We ran PBE on ZnTe (remark: without LO-TO splitting) and found that its highest zone-center phonon frequency is 170 cm⁻¹. As measured, it has a highest zone-centre phonon of 176.8 cm⁻¹ (inelastic neutron scattering at room temperature). When a 2D sheet of BiCl3 is calculated with PBEsol (remark: without LO-TO splitting), the highest zone-center phonon frequency is 250 cm⁻¹.